Sb substituting for W (next to 3 S and 3 Se) in W2SSe3 (P3m1) (1 in 8) was studied in r2SCAN+D3(BJ), where its a-axis length equals 3.355 angstrom, its cell parameter along the c axis equals 12.74 angstrom, its average distance from the dopant site to its 6 nearest neighbors equals 2.610 angstrom and its volume change per atom equals 4.248 %.
ZrTiGe2 (Amm2) was studied in GGA-PBE, where its a-axis length equals 7.550 angstrom, its cell length b equals 3.866 angstrom, its cell parameter along the c axis equals 4.902 angstrom, its theoretical density equals 6.600 g/cm^3, its mean NN distance equals 2.670 angstrom and its shortest interatomic distance equals 2.634 angstrom.
Within GGA-PBEsol, the $\mathrm{Ca_{Li}}$ defect in NaLiAg$_{2}$Cl$_{4}$ (sodium lithium silver chloride) (Pmm2) (site fraction 1/4) is found to have an a-axis length of 3.889 angstrom, a cell length b of 5.392 angstrom, a cell parameter along the c axis of 7.864 angstrom, an average distance from the dopant site to its 6 nearest neighbors of 2.727 angstrom and a volume change per atom of 3.750 %.
Cd substituting for In in ScInO3 (P63/mmc) (1 in 6) was studied in GGA-PBEsol, where its a-axis length equals 3.431 angstrom, its cell parameter along the c axis equals 12.51 angstrom, its average distance from the dopant site to its 6 nearest neighbors equals 2.303 angstrom and its volume change per atom equals 0.658 %.
The $\mathrm{Cd_{Na}}$ defect in NaH (sodium hydride) (I4/mmm) (biaxial ε$_{∥}$ = +1% on (001), doping level 1/16) was studied in GGA-PBE, where its a-axis length equals 3.455 angstrom, its cell parameter along the c axis equals 4.791 angstrom, its average distance from the dopant site to its 6 nearest neighbors equals 2.387 angstrom and its volume change per atom equals 0.045 %.
Ge substituting for In (site 1 of 3) in ScInN2 (P3m1) (1 in 9) was studied in GGA-PBEsol, where its a-axis length equals 3.225 angstrom, its cell parameter along the c axis equals 15.63 angstrom, its average distance from the dopant site to its 6 nearest neighbors equals 2.142 angstrom and its volume change per atom equals -1.274 %.
Within GGA-PBE, Sr$_{2}$TiSnO$_{6}$ (strontium titanium tin oxide) (P4/mmm) is found to have an a-axis length of 5.687 angstrom, a cell parameter along the c axis of 4.042 angstrom, a theoretical density of 5.562 g/cm^3, a mean NN distance of 2.155 angstrom and a mean bond length at the Sr site for 12-fold coordination of 2.849 angstrom.
Within GGA-PBEsol, Y$_{2}$Sc$_{2}$InN$_{5}$ (yttrium scandium indium nitride) (I4mm) is found to have an a-axis length of 3.306 angstrom, a cell parameter along the c axis of 23.40 angstrom, a theoretical density of 5.876 g/cm^3, a mean NN distance of 2.262 angstrom and a shortest interatomic distance of 2.180 angstrom.
Within GGA-PBE, the $\mathrm{Sr_{Rb}}$ defect in RbBr (rubidium bromide) (Immm) (25% Sr doping, +3% biaxial strain in the (110) plane) (remark: doubtful) is found to have an a-axis length of 4.901 angstrom and a volume change per atom of 1.046 %.
Sn substituting for In in InAlO3 (R32) (25% Sn) was studied in r²SCAN, where its a-axis length equals 5.220 angstrom, its cell parameter along the c axis equals 13.64 angstrom, its average distance from the dopant site to its 6 nearest neighbors equals 2.221 angstrom and its volume change per atom equals 1.583 %.
Within LDA, body-centered cubic Mo is found to have an a-axis length of 3.110 angstrom, a theoretical density of 10.59 g/cm^3, a mean NN distance of 2.693 angstrom and a shortest interatomic distance of 2.693 angstrom. In experiments on it, a = 3.15 Å and the density is 10.2 g/cm³ (bc cubic, 293 K).
Within GGA-PBE, GaPO4 (I-4) is found to have an a-axis length of 5.000 angstrom and a cell parameter along the c axis of 7.493 angstrom.
Fe$_{3}$Ni$_{2}$ intermetallic (C2/m) was studied in GGA-PBEsol, where its a-axis length equals 11.48 angstrom, its cell length b equals 3.974 angstrom, its cell parameter along the c axis equals 2.422 angstrom, its theoretical density equals 8.680 g/cm^3, its mean NN distance equals 2.399 angstrom and its interaxial angle β in the conventional cell equals 99.39 degrees.
The $\mathrm{Ge_{As}}$ defect (site 2 of 5) in In$_{7}$P$_{2}$As$_{5}$ (R3m) (20% Ge-doped) was studied in r²SCAN, where its a-axis length equals 4.260 angstrom, its cell parameter along the c axis equals 74.25 angstrom, its average distance from the dopant site to its 4 nearest neighbors equals 2.680 angstrom and its volume change per atom equals 0.340 %.
The $\mathrm{Se_{Te}}$ defect (site 2 of 4) in SnGe$_{4}$STe$_{4}$ (Cm) (site fraction 1/12) was studied in rev-vdW-DF2, where its a-axis length equals 7.229 angstrom, its cell length b equals 4.174 angstrom, its cell parameter along the c axis equals 17.93 angstrom, its average distance from the dopant site to its 6 nearest neighbors equals 2.936 angstrom and its volume change per atom equals -0.979 %.
Within r²SCAN, LaRhIn$_{5}$ intermetallic (P4/mmm) is found to have an a-axis length of 4.710 angstrom and a cell parameter along the c axis of 7.639 angstrom. Experiment gives LaRhIn5 (P4/mmm) a = 4.673, c = 7.59 Å (single crystal, single-crystal X-ray diffraction).
Within r²SCAN, In substituting for Si in La3Si2 (P4/mbm) (1 in 12) is found to have an a-axis length of 7.976 angstrom, a cell parameter along the c axis of 4.512 angstrom, a mean shortest interatomic distance from the doping site of 2.654 angstrom and a volume change per atom of 1.654 %.
The $\mathrm{Zn_{Pt}}$ defect in La$_{3}$GdPt$_{4}$Bi$_{4}$ intermetallic (P$\bar{4}$3m) (site fraction 1/8) was studied in GGA-PBE, where its a-axis length equals 6.955 angstrom, its average distance from the dopant site to its 8 nearest neighbors equals 3.057 angstrom and its volume change per atom equals 1.131 %.
Within GGA-PBEsol, Cl substituting for O in a sheet of MgTiO3 (1 in 18) is found to have an a-axis length of 5.227 angstrom, a geometric thickness (center to center of the outermost atoms) of 4.059 angstrom, an average distance from the dopant site to its 3 nearest neighbors of 2.757 angstrom and a relative change in area per atom of 1.860 %.
Within GGA-PBE, Sr$_{2}$ZrMnO$_{6}$ (strontium zirconium manganese oxide) (P4/mmm) (remark: not the ground state) is found to have an a-axis length of 5.607 angstrom, a cell parameter along the c axis of 4.074 angstrom, a theoretical density of 5.412 g/cm^3, a mean NN distance of 2.117 angstrom and a mean bond length at the Sr site for 12-fold coordination of 2.830 angstrom.
Within GGA-PBE, a (010) film of TaNbN2 (about 12 Å thick (on the ordered crystal's own axes)) is found to have an a-axis length of 3.204 angstrom, a cell length b of 5.679 angstrom, a mean NN distance of 2.027 angstrom and a geometric thickness (center to center of the outermost atoms) of 9.905 angstrom.
rock-salt AgBr (Fm-3m) was studied in GGA-PBE, where its a-axis length equals 5.841 angstrom, its theoretical density equals 6.259 g/cm^3, its mean NN distance equals 2.920 angstrom and its mean bond length at the Br site for 6-fold coordination equals 2.920 angstrom. As measured, AgBr (Fm-3m) has a = 5.77 Å (fcc) and a density of 6.473 g/cm³ (bromyrite, 298 K).
Within GGA-PBE, the $\mathrm{Cl_{O}}$ defect (site 3 of 6) in ordered W$_{0.5}$Mo$_{0.5}$O$_{3}$ (Pc) (4.17% Cl-doped) is found to have an a-axis length of 7.939 angstrom, a cell length b of 5.369 angstrom, a cell parameter along the c axis of 5.432 angstrom, an average distance from the dopant site to its 2 nearest neighbors of 2.466 angstrom and a volume change per atom of 0.976 %.
LaSbTe (P4/nmm) was studied in GGA-PBEsol, where its a-axis length equals 4.364 angstrom, its cell parameter along the c axis equals 9.457 angstrom, its theoretical density equals 7.161 g/cm^3, its mean NN distance equals 3.171 angstrom and its shortest interatomic distance equals 3.086 angstrom. As measured, LaSbTe (P4/nmm) has a = 4.399, c = 9.566 Å (single crystal, 273 K, single-crystal X-ray diffraction).
The $\mathrm{Ag_{Hg}}$ defect (site 2 of 5) in CdHg$_{5}$Te$_{6}$ (cadmium mercury telluride) (P1) (site fraction 1/10) was studied in GGA-PBEsol, where its a-axis length equals 4.472 angstrom, its cell length b equals 7.794 angstrom, its cell parameter along the c axis equals 11.11 angstrom, its average distance from the dopant site to its 4 nearest neighbors equals 2.801 angstrom and its volume change per atom equals -1.635 %.
The $\mathrm{N_{Si}}$ defect (next to 1 C) in Si$_{7}$C (P$\bar{4}$3m) (site fraction 1/28) was studied in GGA-PBEsol, where its a-axis length equals 5.131 angstrom, its mean shortest interatomic distance from the doping site equals 1.777 angstrom and its volume change per atom equals -1.898 %.
cubic Mg$_{2}$Ge was studied in r²SCAN, where its a-axis length equals 6.367 angstrom. In the lab, it shows a = 6.392 Å (fluorite type (C1)).
SrMgSe$_{2}$ (strontium magnesium selenide) (R$\bar{3}$m) ((0001) biaxial strain ε = -1.5% (a {111} plane of the underlying cubic structure)) was studied in GGA-PBEsol, where its a-axis length equals 4.063 angstrom and its cell parameter along the c axis equals 20.37 angstrom.
Within GGA-PBEsol, ferroelectric LiNbO3 (R3c) is found to have an a-axis length of 5.133 angstrom, a cell parameter along the c axis of 13.81 angstrom, a theoretical density of 4.673 g/cm^3, a mean NN distance of 1.917 angstrom and a mean bond length at the Li site for 6-fold coordination of 2.144 angstrom. Experimentally, it has a = 5.148, c = 13.863 Å (297 K) and a density of 4.64 g/cm³ (298 K).
Within r²SCAN, HfZrO4 (I-4m2) is found to have an a-axis length of 4.003 angstrom and a cell parameter along the c axis of 10.62 angstrom.
Within GGA-PBEsol, Sr$_{2}$Ca$_{2}$SiGe (Pmn2$_{1}$) is found to have an a-axis length of 4.901 angstrom, a cell length b of 8.007 angstrom, a cell parameter along the c axis of 9.045 angstrom, a theoretical density of 3.332 g/cm^3, a mean NN distance of 3.094 angstrom and a shortest interatomic distance of 3.015 angstrom.
fluorite-type CoSi2 (Fm-3m) was studied in GGA-PBEsol, where its a-axis length equals 5.311 angstrom, its theoretical density equals 5.105 g/cm^3, its mean NN distance equals 2.300 angstrom and its shortest interatomic distance equals 2.300 angstrom. When it is measured, a = 5.37 Å (CaF2 type) and the density is 4.94 g/cm³ (cubic, theoretical density).